DFT results

| Compound | Symmetry | System | Theory | Remark | Result | experimental value |
|---|---|---|---|---|---|---|
| AlRu₃Nb₂(1 1 0) slab | P4/mmm | d_slab = 8.8 Å | DFT (PBEsol) | doubtful | density of states within about 0.2 eV of the Fermi level 0.532 states/eV per atom | - |
| Mo2CoNi | I4/mmm | - | DFT (PBEsol) | - | density of states within about 0.2 eV of the Fermi level 0.844 states/eV per atom; mean Fermi velocity 3.763 10⁵ m/s; spin polarisation near the Fermi level 16.25 %; shear modulus (Hill average) 119.6 GPa; Young's modulus (Hill average) 312.3 GPa; elastic constant C11 347.3 GPa | - |
| Ga₃Pt₄Y₂Si | C222 | lead-for-gallium substitution (PbGa) (4-fold site), 1 out of 9 | WC | doubtful: it includes the strain energy of another functional's geometry | substitution energy 2.46 eV | - |
| RuTa | C2/c | - | r2SCAN meta-GGA | - | volume 15.9 Å³ per atom | RuTa (P4/mmm): volume 15.37 Å³/atom (diffraction) |
| Pb₂NaRbAs₂ | P3m1 | antimony-for-lead substitution (SbPb) (site 2 of 2), 1 out of 8 | r2SCAN+SOC | doubtful | substitution energy 0.51 eV | - |
| Al₆AgNiTi₄ | Imm2 | neutral aluminum vacancy (VAl) (site 3 of 6), cell size N_atoms = 24 | r2SCAN meta-GGA | - | density of states within about 0.4 eV of the Fermi level 0.742 states/eV per atom | - |
| TbB₁₂ (terbium dodecaboride) | Fm3̄m | - | LDA+U | doubtful: differences from other cells or methods may come from unequal k-meshes, smearings or other settings | spin polarisation near the Fermi level -73.01 % | - |
| RuCl₂Br | Cc | neutral chlorine vacancy (VCl) (site 1 of 2), 32-atom supercell, referenced to the pure elements | rVV10 | - | defect formation energy 2.70 eV | - |
| PbCa(1 1 0) slab | P4/mmm | d_slab = 20.1 Å | DFT (PBEsol) | doubtful | surface energy 0.55 J/m² | - |
| ZnCuHfMg(1 1 0) slab | F4̄3m | d_slab = 4.5 Å | HSE06 hybrid DFT | - | density of states within about 0.2 eV of the Fermi level 0.436 states/eV per atom | - |
| Ti₃Al (trititanium aluminide) | I4/mmm | neutral boron in an interstitial position (Bᵢ), 36-atom simulation cell, Ti-rich chemical potentials | HSE06 hybrid DFT | doubtful: it includes the strain energy of another functional's geometry | defect formation energy -0.38 eV | - |
| UBi₂ (uranium dibismuthide) | P4/nmm | magnesium-for-bismuth substitution (MgBi) (5-fold site), 12.5% Mg substitution | DFT (PBEsol) | not the ground state | lattice constant a 4.449 Å; lattice constant c 8.654 Å; mean distance from the doped site to its 5 nearest neighbours 3.207 Å; change in volume per atom 0.125 % | - |
| Sc₆YSe₇S | Pmm2 | far configuration | vdW-DF3-opt2 | - | density of states within about 0.4 eV of the Fermi level 0.459 states/eV per atom | - |
| Co₅Ru₃ | Cmm2 | neutral cobalt vacancy (VCo) (next to 6 Co and 6 Ru), cell size N_atoms = 32 | r2SCAN meta-GGA | - | mean outward shift of the defect site's first shell of neighbours -0.026 Å; largest shift of a host atom 0.077 Å | - |
| NiCl2 | P63mc | sheet, 2 layers | DFT-LDA | doubtful | mean electron mass 1.01 electron masses | - |
| Ca₃SbBr₃ | Pm3̄m | - | SevenNet-0 (machine-learned potential) | - | volume 33.2 Å³ per atom | - |
| Zn₂Rh₃Mo(1 0 1) slab | P4/mmm | d_slab = 8.2 Å | DFT (PBEsol) | - | work function 4.42 eV | - |
| BiAlO3 | - | (100) film, about 8 Å thick (on the ordered crystal's own axes), with La for the outermost Bi | DFT (PBEsol) | - | ionization potential 5.64 eV | - |
| BiAuRb₂ | Cmcm | - | DFT (PBEsol) | - | shear modulus (Hill average) 5.93 GPa; Young's modulus (Hill average) 15.67 GPa; Poisson's ratio (Hill average) 0.321 | - |
| Mg₃Si₂ | - | (100) slab, ~8 Å thick, outermost Mg replaced by Zn | HSE06 hybrid DFT | - | density of states within about 0.2 eV of the Fermi level 0.220 states/eV per atom | - |
| Sn₄Pt₃MnBa₂ | P4̄m2 | neutral tin vacancy (VSn) (site 1 of 3), 30-atom supercell, referenced to the pure elements | r2SCAN meta-GGA | - | defect formation energy 2.04 eV | - |
| ZnNbTi₂(1 0 0) slab | I4/mmm | d_slab = 5.9 Å | PET-MAD-S 1.6 (machine-learned potential) | - | surface energy 2.00 J/m² | - |
| MnAgSe₂(101̄0) slab | P3̄m1 | d_slab = 6.5 Å | optB88-vdW | - | density of states within about 0.2 eV of the Fermi level 0.366 states/eV per atom; spin polarisation near the Fermi level 99.95 %; largest spin moment on one atom 4.040 μB | - |
| BaSi4O9 | P-6c2 | Re substituting for Si (4-fold site), 1 in 8 | r2SCAN+D3(BJ)-ATM | - | substitution energy 6.92 eV | - |